DFT results

According to DFT-LDA, BiGe₂Nb₂Sb (P4mm) (-1.6% biaxial strain parallel to (100)) has an electronic DOS in a window of about ±0.2 eV centered on the Fermi energy of 0.288 states/eV per atom. At the DFT (PBE) level, a sheet of Sb2Te3 shows an ionization energy of 5.01 eV. At the DFT-LDA level, GaInSe₂ (R3m) shows an elastic constant C33 of 33.37 GPa and an elastic constant C44 of 10.94 GPa. At the DFT-LDA level, Ba₂InSbTe₅ (Cmc2₁) (remark: doubtful: it includes the strain energy of another functional's geometry) shows an enthalpy of formation of -0.93 eV per atom. At the r2SCAN meta-GGA level, N₂O₃Zr₃ (Cmc2₁) shows a lattice parameter along the a axis of 3.967 Å, a unit-cell edge length b of 10.75 Å, a c of 10.80 Å, a theoretical density of 5.044 g/cm^3, a mean nearest-neighbour (NN) spacing of 2.079 Å and a shortest N–neighbor distance in the first coordination shell of 2.049 Å. According to DFT (PBEsol), HfO₄Zr (I4̄m2) (+1.5% [110]/[001] shear strain) has an elastic strain energy of 0.202 meV atom⁻¹ and a σ_shear of 0.324 GPa. At the GW (G0W0 from PBE) level, LiH (Fm-3m) (+3.6% shear strain between [110] and [001]) shows a theoretical E_gap of 4.83 eV. At the DFT (PBE) level, BiTaO4 (Cmc21) (+1.5% uniaxial strain along [100]) shows a volume per atom of 14.6 A^3/atom. As measured, unstrained BiTaO4 (Pnna) has a volume of 13.72 Å³/atom (diffraction). According to HSE03, CsCuS₂ (Cmcm) has a theoretical E_gap of 1.55 eV. According to PET-MAD-S 1.6+D3(BJ) (machine-learned potential), Ga3AlSbPAs2 (Pm) (+1.5% biaxial strain in the (001) plane) has an elastic strain energy of 4.536 meV atom⁻¹ and a direction-averaged in-plane stress σ_ip (positive for tension) of 2.059 GPa. According to BLYP, AgCu5Al2 (R-3m) has an electronic DOS in a window of about ±0.2 eV centered on the Fermi energy of 0.282 states/eV per atom. According to HSE06@PBE, C₈GeSi₇ (P3m1) has a theoretical E_gap of 2.43 eV. At the HSE06@PBE level, O₄SiZr (Cmmm) shows a theoretical E_gap of 3.40 eV. In the lab, O4SiZr (amorphous) shows a band gap of 6.0 eV. According to DFT (PBEsol), CSi (I4̄m2) (+2% biaxial strain in (001), no Poisson relaxation) has a theoretical E_gap of 0.00 eV. When unstrained CSi (phase not stated) is measured, the band gap is 2.3 eV (298 K, one of two polymorphs). At the DFT (PBEsol) level, Al₂Ba₃Si₂ (Immm) shows an electronic DOS in a window of about ±0.2 eV centered on the Fermi energy of 0.536 states/eV per atom. According to DFT (PBEsol), AsIn₃Sb₂ (I4̄m2) (+1.5% biaxial strain parallel to (001)) has a volume per atom of 32.9 A^3/atom.